1. Hg7InS6Cl5 [P-1]: HSE06+D3 atomic volume 24.6 Å^3/atom [measured: volume = 25.02 Å³/atom (293 K, diffraction)]
2. L12 PdAu3: HSE atomic volume 16.9 Å^3/atom
3. RbFeMo2O8 [P-3m1]: r2SCAN0 cell length a 5.666 Å, c-axis length 7.462 Å [measured: a = 5.69, c = 7.48 Å]
4. cubic GaV4S8: HSE06+D3 spin moment of vanadium 1.60 Bohr magnetons [measured: GaV4S8 (R3m): ordered moment = 0.3 μB (for V, the larger of two sites' moments, at 1.5 K, by neutron diffraction, on a powder)]
5. orthorhombic SiS2: MS2 cell length a 6.033 Å, length of lattice vector b 10.123 Å, c-axis length 5.588 Å [measured: a = 5.564 Å (structure determination, on the paper's own axes)]
6. Ba2V4Te3O18 [C2/c]: PBE+D3 cell length a 20.065 Å, length of lattice vector b 5.591 Å, c-axis length 14.755 Å, interaxial angle β 99.01 degrees
7. RbAuI3 [C2/m]: r2SCAN+rVV10 cohesive energy E_coh 2.55 eV/atom
8. BaGd2ZnO5 [Pnma]: revPBE+D3 (remark: of the electrons alone, at long wavelengths) refractive index (RI) 2.19, birefringence magnitude 0.0341
9. pyrite-type NiSe2 [Pa-3]: GGA-PBEsol cell length a 5.826 Å [measured: a = 5.963 Å]
10. B2 RuAl [Pm-3m]: rVV10 cell length a 3.021 Å [measured: a = 2.992 Å (diffraction)]
11. rock-salt SnTe [Fm-3m], on the r2SCAN structure: LC-ωPBE calculated smallest valence-to-conduction band separation at the same k-point 3.53 eV [measured: band gap = 0.18 eV (NaCl type, 300 K)]
12. Ba3Dy2P4S16 [Pbcn]: vdW-DF-cx atomic volume 24.1 Å^3/atom [measured: volume = 24.72 Å³/atom (293 K, diffraction)]